Compound; Space group; System; expt.; Functional; Remark; Result
HfSnS2Se2; #12; Sn-site In (next to 4 S and 2 Se), 1 in 4; -; LDA; doubtful: the moment doesn't fit the electron count, so bands are partly filled on this k-mesh; "calculated width of the largest electronic gap close to EF 0.594 eV; calculated HOMO-LUMO gap 0.000 eV"
H8CdC4N6S4; P-1; neutral S interstitial, 46-atom cell; -; HSE06+D3(BJ); -; "calculated width of the largest electronic gap close to EF 3.426 eV; calculated HOMO-LUMO gap 3.426 eV"
rock-salt MgSe; Fm-3m; Be substituting for Mg, 1 in 27; undoped MgSe (zinc blende, F-43m): band gap 4.05 eV (300 K); r2SCAN+SOC; -; "calculated width of the largest electronic gap close to EF 2.281 eV; calculated HOMO-LUMO gap 2.281 eV"
BeZnI4; #23; Zn-site Cd, 1 in 8; -; rVV10; -; "calculated width of the largest electronic gap close to EF 2.570 eV; calculated HOMO-LUMO gap 2.570 eV"
α-molybdic oxide; #62; Mo-site Zr, 12.5% Zr; undoped MoO3 (orthorhombic alpha-MoO3, Pnma): band gap 3.2 eV; r²SCAN; -; "calculated width of the largest electronic gap close to EF 0.959 eV; calculated HOMO-LUMO gap 0.563 eV"
SrSc2TiO6; #31; Sr-site K, 1 in 4; -; r²SCAN; -; "calculated width of the largest electronic gap close to EF 2.770 eV; calculated HOMO-LUMO gap 0.668 eV"
Li4RuH6; #167; -; -; DD-RSH-CAM; -; "calculated width of the largest electronic gap close to EF 5.323 eV; calculated HOMO-LUMO gap 5.323 eV"
Ga3Al2P4Sb; #44; neutral Ga antisite on the Al site (next to 2 P and 2 Sb), 50-atom cell; -; DD-r2SCANH; -; "calculated width of the largest electronic gap close to EF 1.625 eV; calculated HOMO-LUMO gap 1.625 eV"
calcium tin oxide (CaSnO3); #148; Sn-site Au, 25% Au; undoped CaSnO3 (R-3): band gap 4.4 eV (powder, optical absorption); r²SCAN; -; "calculated width of the largest electronic gap close to EF 0.862 eV; calculated HOMO-LUMO gap 0.862 eV"
BaMnPtO6; P312; -; -; HISS; -; "calculated width of the largest electronic gap close to EF 1.505 eV; calculated HOMO-LUMO gap 1.505 eV; maximum spin magnetic moment on a single atom 2.736 μ_B"
Cd2HgTe3; C2; -; -; HSE06; -; "calculated width of the largest electronic gap close to EF 1.277 eV; calculated HOMO-LUMO gap 1.277 eV"
cubic strontium titanium oxide; #221; O-site Br, 1 in 24; undoped SrTiO3 (perovskite, Pm-3m): band gap 3.25 eV (indirect); BEEF-vdW; -; "calculated width of the largest electronic gap close to EF 1.790 eV; calculated HOMO-LUMO gap 0.000 eV"